First-principles data

crystal & symmetry & case & method & remark & result & observed \\
\hline
hexagonal MoPF & P$\bar{6}$m2 & - & PBE+U & - & density of states N(E) averaged over approximately E$_{F}$ ± 0.2 eV 1.048 states/eV per atom & - \\
cubic PdNi$_{3}$ & Fm$\bar{3}$m & - & PW91 & - & density of states N(E) averaged over approximately E$_{F}$ ± 0.2 eV 1.593 states/eV per atom; average v$_{F}$ 2.218 10⁵ m/s; spin polarization near the Fermi level -75.52 %; largest local spin magnetic moment μ$_{spin}$ 0.705 μ_B & - \\
hexagonal boron nitride & P6$_{3}$/mmc & +1.2% biaxial strain in the (0001) plane & HSE03 & - & calculated minimum direct energy gap 4.589 eV & BN (hexagonal (layered), P63/mmc): smallest direct gap 6.42 eV (film, 300 K, photocurrent excitation spectroscopy) \\
Ge₃SSeTe & P3m1, no. 156 & - & DFT (PBE) & doubtful: the gap is so narrow that the bands may be inverted & electron effective mass m* 0.12 m_e & - \\
tetragonal Al$_{3}$PAs$_{2}$ & I$\bar{4}$m2 & +2.4% uniaxial strain along [001] & DFT (PBE) & - & E$_{strain}$ 3.132 meV per atom; uniaxial stress (tension positive) 1.921 GPa & - \\
trigonal nickel chloride & P$\bar{3}$m1 & - & MACE-MPA-0 (machine-learned potential) & doubtful: it includes the strain energy of another functional's geometry & heat of formation -0.68 eV/atom & NiCl2 (CdCl2 type, R-3m): formation enthalpy -305.5 kJ/mol \\
hexagonal Ga$_{2}$TeSe & P$\bar{6}$m2 & at 4 GPa & PBE+D3(BJ) & - & length of lattice vector a 3.845 Å; c-axis length 15.38 Å; ρ$_{calc}$ 5.834 g/cm^3; mean distance to the closest neighbouring atom 2.468 Å; minimum first-shell coordination distance d$_{min}$ of Se 2.484 Å; maximum distance from Se to its first-shell neighbors 2.484 Å & - \\
VCr2N3 & R32 & on the lattice of VW2N3 & DFT (PBE) & - & density of states N(E) averaged over approximately E$_{F}$ ± 0.2 eV 0.568 states/eV per atom; spin polarization near the Fermi level 48.22 %; largest local spin magnetic moment μ$_{spin}$ 0.947 μ_B; orientationally averaged unscreened plasma frequency 2.763 eV; intraband plasma frequency ω$_{p}$ (E ∥ ab) 2.700 eV; unscreened plasma frequency along c 2.885 eV & - \\
tetragonal Ti$_{3}$ZrO$_{8}$ & P$\bar{4}$m2 & at 16 GPa & DFT (PBE) & - & electron effective mass m* 0.60 m_e & - \\
trigonal Ga$_{2}$In$_{2}$SSe$_{3}$ & P3m1 & -2% biaxial strain in the (0001) plane & SCAN & - & electron effective mass m* 0.16 m_e & - \\
monoclinic AlGaO$_{3}$ & Cm & -2.25% biaxial strain in the (100) plane & DFT (PBEsol) & - & length of lattice vector a 12.34 Å; unit-cell parameter b 2.916 Å; c-axis length 5.594 Å; ρ$_{calc}$ 4.899 g/cm^3; mean distance to the closest neighbouring atom 1.817 Å; minimum first-shell coordination distance d$_{min}$ of Ga 1.813 Å & - \\
rhombohedral ErLaPAs & R3m & +1.5% uniaxial strain along [0001] & DFT (PBE) & doubtful & density of states N(E) averaged over approximately E$_{F}$ ± 0.2 eV 0.875 states/eV per atom; spin polarization near the Fermi level -65.58 % & - \\